We ran GLLB-SC on a 2D slab of 1T-hafnium diselenide [P$\bar{3}$m1, no. 164] (2 ML) and found that its directional harmonic mean hole mass ⟨1/m$_{h}$*⟩⁻¹ is 0.214 m0.
We ran r2SCAN on Mg6Zn2Te7Se [Imm2] and found that its directional harmonic mean hole mass ⟨1/m$_{h}$*⟩⁻¹ is 0.377 m0.
We ran PBE+D3(BJ) on ScSbSe$_{2}$Te [R3m, no. 160] (remark: doubtful: the gap is so narrow that the bands may be inverted) and found that its directional harmonic mean hole mass ⟨1/m$_{h}$*⟩⁻¹ is 0.189 m0.
When a 2D slab of alpha-germanium monosulfide (3 ML) is calculated with LDA (remark: doubtful), the directional harmonic mean hole mass ⟨1/m$_{h}$*⟩⁻¹ is 1.869 m0.
When ScGa$_{2}$AlO$_{6}$ [R3, no. 146] is calculated with PBE, the directional harmonic mean hole mass ⟨1/m$_{h}$*⟩⁻¹ is 1.809 m0.
When ZnSc$_{2}$O$_{4}$ [Fd$\bar{3}$m, no. 227] is calculated with PBE, the directional harmonic mean hole mass ⟨1/m$_{h}$*⟩⁻¹ is 0.970 m0, the Hill-averaged shear modulus G$_{H}$ is 74.68 GPa, the Young's modulus E in the Hill approximation is 191.8 GPa, the elastic tensor component C$_{11}$ is 225.4 GPa, the elastic tensor component C$_{12}$ is 109.2 GPa and the elastic tensor component C$_{44}$ is 88.29 GPa.
When BiSbBr$_{6}$ [C2, no. 5] is calculated with PBE, the directional harmonic mean hole mass ⟨1/m$_{h}$*⟩⁻¹ is 2.067 m0.
Experiment gives MoS2 (2H, P63/mmc) a hole mass of 0.8 m_e (in the basal plane, 20 K, ARPES). When 3R-molybdenum disulfide is calculated with non-SCC DFTB+LJ (tight binding), the directional harmonic mean hole mass ⟨1/m$_{h}$*⟩⁻¹ is 0.651 m0.
When YNbO4 [P21] is calculated with PBEsol, the directional harmonic mean hole mass ⟨1/m$_{h}$*⟩⁻¹ is 1.756 m0.
We ran PBE+D3(BJ) on a 2D slab of ordered InSe$_{0.5}$S$_{0.5}$ [P$\bar{3}$m1, no. 164] (3 ML) and found that its directional harmonic mean hole mass ⟨1/m$_{h}$*⟩⁻¹ is 2.091 m0.
We ran LDA on Janus SnSSe [P3m1, no. 156] and found that its directional harmonic mean hole mass ⟨1/m$_{h}$*⟩⁻¹ is 0.661 m0.
When Y$_{3}$LuN$_{4}$ [Pm$\bar{3}$m, no. 221] is calculated with MS2, the directional harmonic mean hole mass ⟨1/m$_{h}$*⟩⁻¹ is 0.369 m0.
We ran r2SCAN on LuSc$_{2}$TaO$_{7}$ [C222$_{1}$, no. 20] (remark: doubtful) and found that its directional harmonic mean hole mass ⟨1/m$_{h}$*⟩⁻¹ is 1.764 m0.
We ran PBEsol on a 2D slab of tungsten disulfide [P6$_{3}$/mmc, no. 194] (3 ML) and found that its directional harmonic mean hole mass ⟨1/m$_{h}$*⟩⁻¹ is 0.690 m0.
When ZrSiC$_{2}$ [R3m, no. 160] is calculated with PBE, the directional harmonic mean hole mass ⟨1/m$_{h}$*⟩⁻¹ is 0.790 m0.
When Mg3P2 [Pn-3m] is calculated with PBEsol, the directional harmonic mean hole mass ⟨1/m$_{h}$*⟩⁻¹ is 0.613 m0.
We ran PBE+D3(BJ) on a sheet of Hf2TiS6 [C2/m] (1 layer) and found that its directional harmonic mean hole mass ⟨1/m$_{h}$*⟩⁻¹ is 0.222 m0.
When LaSiGeNbO$_{8}$ [I$\bar{4}$m2, no. 119] is calculated with r2SCAN, the directional harmonic mean hole mass ⟨1/m$_{h}$*⟩⁻¹ is 1.247 m0, the Hill-averaged shear modulus G$_{H}$ is 72.73 GPa, the Young's modulus E in the Hill approximation is 193.5 GPa, the elastic tensor component C$_{11}$ is 345.4 GPa, the elastic tensor component C$_{12}$ is 58.49 GPa and the elastic tensor component C$_{13}$ is 133.1 GPa.
When Mg$_{6}$P$_{3}$Br$_{2}$Cl [R32, no. 155] is calculated with PBE (remark: doubtful), the directional harmonic mean hole mass ⟨1/m$_{h}$*⟩⁻¹ is 0.534 m0.
We ran PBEsol on YLuNi$_{2}$Sb$_{2}$ [P$\bar{4}$m2, no. 115] (remark: doubtful: the gap is so narrow that the bands may be inverted) and found that its directional harmonic mean hole mass ⟨1/m$_{h}$*⟩⁻¹ is 0.247 m0.
We ran PBE+D3(BJ) on antimony selenoiodide [Pnma, no. 62] (remark: doubtful) and found that its directional harmonic mean hole mass ⟨1/m$_{h}$*⟩⁻¹ is 0.647 m0.
When Al$_{3}$In$_{2}$GaN$_{6}$ [P1, no. 1] is calculated with r2SCAN, the directional harmonic mean hole mass ⟨1/m$_{h}$*⟩⁻¹ is 0.556 m0.
We ran PBE on MgZn$_{4}$CdO$_{6}$ [C2, no. 5] and found that its directional harmonic mean hole mass ⟨1/m$_{h}$*⟩⁻¹ is 0.421 m0 and its enthalpy of mixing ΔH$_{mix}$ from the C2 end members MgZn$_{5}$O$_{6}$ and MgCd$_{5}$O$_{6}$ is 11.28 meV per atom.
We ran PBEsol on ordered ZrSn$_{0.5}$Ge$_{0.5}$O$_{4}$ [P2/m, no. 10] and found that its directional harmonic mean hole mass ⟨1/m$_{h}$*⟩⁻¹ is 1.781 m0 and its enthalpy of mixing ΔH$_{mix}$ from the P2/m end members Sn$_{3}$GeO$_{8}$ and Zr$_{3}$GeO$_{8}$ is 8.580 meV per atom.
We ran PBEsol on scandium aluminate [R3c, no. 161] and found that its directional harmonic mean hole mass ⟨1/m$_{h}$*⟩⁻¹ is 1.112 m0.
We ran PBE on Ti$_{2}$GeO$_{6}$ [C2, no. 5] (remark: doubtful) and found that its directional harmonic mean hole mass ⟨1/m$_{h}$*⟩⁻¹ is 2.643 m0.
When ZrPtS4 [Imma] is calculated with PBE, the directional harmonic mean hole mass ⟨1/m$_{h}$*⟩⁻¹ is 0.742 m0, the Hill-averaged shear modulus G$_{H}$ is 21.17 GPa, the Young's modulus E in the Hill approximation is 53.26 GPa and the highest phonon frequency at q = 0 for the cell used in the calculation is 321.4 cm-1.
We ran revPBE on SrPbTiSnO$_{6}$ [F$\bar{4}$3m, no. 216] (remark: doubtful) and found that its directional harmonic mean hole mass ⟨1/m$_{h}$*⟩⁻¹ is 1.404 m0.
When a 2D slab of In$_{3}$Se$_{2}$S [Cm, no. 8] (thickness 1 layer) is calculated with optB88-vdW (remark: doubtful), the directional harmonic mean hole mass ⟨1/m$_{h}$*⟩⁻¹ is 3.469 m0.
When cubic barium stannate is calculated with r2SCAN+D3(BJ) (remark: doubtful), the directional harmonic mean hole mass ⟨1/m$_{h}$*⟩⁻¹ is 1.017 m0.
We ran PBEsol+D3 on BiSbS$_{3}$ [C2/m, no. 12] (remark: doubtful: the gap is so narrow that the bands may be inverted) and found that its directional harmonic mean hole mass ⟨1/m$_{h}$*⟩⁻¹ is 0.261 m0.
We ran PBE on Sc3YAl2N6 [C2] and found that its directional harmonic mean hole mass ⟨1/m$_{h}$*⟩⁻¹ is 0.605 m0, its Hill-averaged shear modulus G$_{H}$ is 101.0 GPa, its Young's modulus E in the Hill approximation is 251.0 GPa, its highest phonon frequency at q = 0 for the cell used in the calculation is 649.5 cm-1 and its enthalpy of mixing ΔH$_{mix}$ from the C2 end members ScYN$_{2}$ and ScAlN$_{2}$ is 63.90 meV per atom.